{"compound": "ZrSnTe4", "space_group": "P2/m", "method": "PBE+D3(BJ)", "cell parameter a [Å]": 6.346, "length of lattice vector b [Å]": 3.921, "lattice constant c [Å]": 7.351, "density ρ [g cm⁻³]": 6.540, "⟨d_NN⟩ [Å]": 2.904, "lattice parameter β (conventional cell) [deg]": 90.64}
{"compound": "MgO4Zn3", "space_group": "P3m1", "system": "neutral oxygen vacancy (site 2 of 4), 32-atom simulation cell", "method": "HSE06@PBE", "calculated widest gap in the density of states around E_F [eV]": 1.686, "calculated gap between the highest occupied and lowest unoccupied levels [eV]": 1.686, "expt.": "MgO4Zn3 (alloy, P63mc): band gap = 3.83 eV (film, optical absorption)"}
{"compound": "InAl2As2P", "space_group": "P3m1", "system": "neutral In-on-P antisite, 54-atom cell, from the pure elements", "method": "r²SCAN+D3(BJ)", "remark": "doubtful: it includes the strain energy of another functional's geometry", "E_f [eV]": 3.30}
{"compound": "Cd2Y(11-20) slab", "space_group": "P6/mmm", "system": "slab thickness = 7.4 Å", "method": "PBE", "⟨d_NN⟩ [Å]": 3.044, "film thickness (nucleus to nucleus) [Å]": 5.230, "minimum atomic pair distance r_min [Å]": 2.916}
{"compound": "GeO4Si(110) slab", "space_group": "C2221", "system": "slab thickness = 15.2 Å", "method": "RPBE", "calculated E_gap [eV]": 4.24}
{"compound": "V2WC3", "space_group": "P-62c", "system": "(10-10) surface, 4.3 Å film", "method": "PBEsol", "electronic density of states near the Fermi level (within about 0.2 eV) [states/eV per atom]": 1.012}
{"compound": "Zn2NCl", "space_group": "Pna21", "system": "(010) surface, 7.3 Å film", "method": "PBEsol", "⟨d_NN⟩ [Å]": 1.954, "film thickness (nucleus to nucleus) [Å]": 5.884, "minimum atomic pair distance r_min [Å]": 1.814}
{"compound": "AlGa2In2P5", "space_group": "R3m", "system": "silicon on the phosphorus site (next to 1 Ga and 3 In), x_Si = 5%", "method": "r²SCAN", "remark": "doubtful: the moment doesn't fit the electron count, so bands are partly filled on this k-mesh", "total spin magnetic moment of the cell [μ_B]": 0.557, "maximum local spin moment [μ_B]": 0.088}
{"compound": "TiIrO4", "space_group": "Cmmm", "system": "(100) surface, 9.6 Å film", "method": "PBEsol", "E_vac − E_F [eV]": 5.99}
{"compound": "ScSi4Zr3(100) slab", "space_group": "Imm2", "system": "slab thickness = 5.7 Å", "method": "PBE", "E_vac − E_F [eV]": 3.90}
{"compound": "AlAs3Ga2In2P2", "space_group": "Cm", "method": "PBEsol", "hole eff. mass (directional harmonic avg.) [m0]": 0.118, "enthalpy of mixing ΔH_mix from the Cm end members In2Ga2AlP5 and In2Ga2AlAs5 [meV atom⁻¹]": 6.612}
{"compound": "indium monotelluride", "space_group": "P63/mmc", "system": "cadmium on the indium site, (0001)-oriented, in-plane biaxial strain of -1.2%, 1 of 16 sites doped", "method": "PBE+D3(BJ)", "remark": "doubtful: the moment doesn't fit the electron count, so bands are partly filled on this k-mesh", "total spin magnetic moment of the cell [μ_B]": 0.505, "maximum local spin moment [μ_B]": 0.020}
{"compound": "CsCl-type CdSc(110) slab", "system": "slab thickness = 7.4 Å", "method": "PBEsol", "electronic density of states near the Fermi level (within about 0.2 eV) [states/eV per atom]": 1.277}
{"compound": "cotunnite-type calcium hydride(010) slab", "space_group": "Pnma", "system": "slab thickness = 8.9 Å", "method": "HSE06@PBE", "VBM depth below vacuum [eV]": 5.10}
{"compound": "rutile titania(100) slab", "space_group": "P42/mnm", "system": "slab thickness = 9.3 Å", "method": "WC", "remark": "doubtful: it includes the strain energy of another functional's geometry", "surface energy [J/m2]": 0.86, "expt.": "TiO2 (rutile, P42/mnm): mean surface energy = 2.2 J/m² (surface enthalpy)"}
{"compound": "AsGa3PSb", "space_group": "P3m1", "system": "cadmium on the gallium site (next to 1 As and 3 P), substitution level 1/12", "method": "PBE", "cell parameter a [Å]": 4.115, "lattice constant c [Å]": 10.24, "average distance from the dopant site to its 4 nearest neighbors [Å]": 2.591, "ΔV/V (per-atom volumes) [%]": 0.926}